Within DFT (PBEsol), RuPd2Co3Si3 (#38) is found to have a total magnetic moment per atom of 0.23 μ_B/atom.
Within PW91, vanadium(II) selenide (#186) is found to have a total magnetic moment per atom of 1.49 μ_B/atom.
NbV2O6 (P-3m1) was studied in r2SCAN+D3(BJ)-ATM, where its total magnetic moment per atom equals 0.33 μ_B/atom.
manganous iodide (#12) (uniaxial [010] strain of -0.8%) was studied in DFT-LDA, where its total magnetic moment per atom equals 0.00 μ_B/atom.
Within rVV10, Mn2SbPSe6 (#146) (-2.4% (0001) biaxial strain) is found to have a total magnetic moment per atom of 0.80 μ_B/atom.
LiCr2Te2O10 (#12) was studied in r2SCAN meta-GGA, where its total magnetic moment per atom equals 0.33 μ_B/atom.
CrAu4 (I4/m) (spins ferromagnetic) was studied in WC, where its total magnetic moment per atom equals 0.75 μ_B/atom.
MnCd3 (#123) (+2.25% shear, axes [100] and [001]) was studied in DFT (PBE), where its total magnetic moment per atom equals 0.00 μ_B/atom.
WFeZn2 (P4/mmm) (on the lattice of CrFeZn2) was studied in WC, where its total magnetic moment per atom equals 0.47 μ_B/atom.
Within r2SCAN meta-GGA, CoZn (P-6m2) (+2.25% biaxial strain in the (0001) plane) is found to have a total magnetic moment per atom of 0.85 μ_B/atom.
IrCo2Ni (#123) (at a pressure of 12 GPa) was studied in WC, where its total magnetic moment per atom equals 0.90 μ_B/atom.
Y2AlCoO6 (#187) (in the unit cell of Y2MnCoO6) was studied in DFT (PBEsol), where its total magnetic moment per atom equals 0.19 μ_B/atom.
Experimentally, unstrained EuTiO3 (perovskite, slightly tetragonal at low temperature, I4/mcm) has a saturation moment per atom of 1.346 μB (powder, SQUID magnetometry). EuTiO3 (Pm-3m) (+1.5% biaxial strain in the (001) plane, other dimensions held) was studied in DFT (PBEsol), where its total magnetic moment per atom equals 1.37 μ_B/atom.
Within revPBE, Sb2TaOsO8 (I-4) is found to have a total magnetic moment per atom of 0.05 μ_B/atom.
Ru2CoNi (#47) was studied in WC, where its total magnetic moment per atom equals 0.33 μ_B/atom.
A sheet of CrNbS4 was studied in DFT (PBEsol) (remark: not the ground state), where its total magnetic moment per atom equals 0.45 μ_B/atom.